DFT results

At the G0W0 from r2SCAN level, SmZnAsO [R-3m] (start: r²SCAN) (remark: 4f levels left out) shows a least direct gap by G0W0 from r2SCAN of 1.91 eV and an excess of the least direct gap over the band gap by G0W0 from r2SCAN of 0.10 eV. In experiments on SmZnAsO (P4/nmm), the band gap is 1.9 eV (optical). According to r²SCAN, the Au<sub>2</sub>Ta<sub>3</sub>Ti<sub>2</sub>(001) surface [I4/mmm] has a work function of 4.57 eV. At the r²SCAN level, Ca<sub>12</sub>Ge<sub>18</sub>Y<sub>18</sub>Zn [R-3m] shows a shear modulus of 45 GPa and a Young's modulus of 108 GPa. At the r²SCAN level, the CuLu<sub>3</sub>S<sub>7</sub>Si(11-22) surface [P6<sub>3</sub>] (remark: perhaps lowered by a distortion) shows a surface energy of 0.71 J/m². According to r²SCAN, As<sub>2</sub>HfMg [I4<sub>1</sub>/amd] has a net magnetic moment of 0.00 μB per atom. At the HSE06 level, KN<sub>2</sub>Nb [P3<sub>1</sub>21] shows a calculated least direct gap of 2.66 eV. According to r²SCAN, the GeIr<sub>2</sub>Sb(101) surface [P2<sub>1</sub>/m] has a surface energy of 1.45 J/m². According to mBJ, BaKNbS<sub>4</sub> [Pnma] has a calculated band gap in mBJ of 2.50 eV. At the r²SCAN level, W9TlAs2 [P4/mmm] shows a mean surface energy of the equilibrium shape of 0.42 J/m², a share of the equilibrium shape on its main form of face of 86 %, a flatness of the equilibrium shape of 12.78, an elongation of the equilibrium shape of 1 and a sphericity of the equilibrium shape of 0.39. At the r²SCAN level, ZrTa5C6 [C2/m] shows a calculated band gap of 0.00 eV. According to r²SCAN, Cd<sub>2</sub>GeO<sub>6</sub>Ti [P2<sub>1</sub>/c] has a net magnetic moment of 0.00 μB per atom. At the r²SCAN level, hafnium carbide [P6<sub>3</sub>/mmc] shows an elongation of the equilibrium shape of 1.29, a flatness of the equilibrium shape of 1, a share of the equilibrium shape on its main form of face of 49 %, a mean surface energy of the equilibrium shape of 2.29 J/m², a formation energy of a 5 nm particle of -0.562 eV per atom and a sphericity of the equilibrium shape of 0.93. Experiment gives HfC (phase not stated) a mean surface energy of 1.825 J/m² (1773 K, multiphase equilibrium). According to r²SCAN, In<sub>3</sub>Pt<sub>2</sub> [P3m1] has a bulk modulus of 124 GPa. According to the study of a defect (r2SCAN+rVV10, against HSE06's band edges, with one trapped carrier's self-interaction removed), Sb on Te's site in TeSe3O [P1] has a dopant's formation energy in mid-gap of 0.06 eV. According to r²SCAN, LuMg<sub>2</sub> [Cmcm] has a volume of 24.6 Å³ per atom. According to r²SCAN, Sc3TiC2 [R-3m] has a bulk modulus of 96 GPa. At the r²SCAN level, the (110) surface of Co2GaGe [Fm-3m] (remark: on (110), nearest to Co) shows a barrier to splitting gaseous H2 in r2SCAN of 0.04 eV. At the r2SCAN+rVV10 level, AlSb3 [P63mc] shows a volume of 39.2 Å³ per atom. According to r²SCAN, GaSb<sub>2</sub>Tm<sub>6</sub> [P-62m] (remark: 4f moments left out; the magnetic order is undecided) has a net magnetic moment of 0.50 μB per atom. According to r²SCAN, the GaS<sub>4</sub>Y<sub>5</sub>(001) surface [I4/m] has a surface energy of 0.75 J/m². According to r2SCAN+rVV10, GaInSe<sub>2</sub> [P6<sub>3</sub>mc] has a density of 5.27 g/cm³, an energy above competing phases of 29 meV/atom and a cohesive energy of 3.41 eV/atom. According to HSE06, LiMgNiZn<sub>3</sub> [P3m1] has a density of 5.61 g/cm³ and an energy above competing phases of 59 meV/atom. According to r²SCAN, wurtzite-derived zinc antimony nitride [Cmc2<sub>1</sub>] has a volume of 12.9 Å³ per atom. At the r²SCAN level, MnFe2B3 [Cmcm] shows a net magnetic moment of 1.04 μB per atom.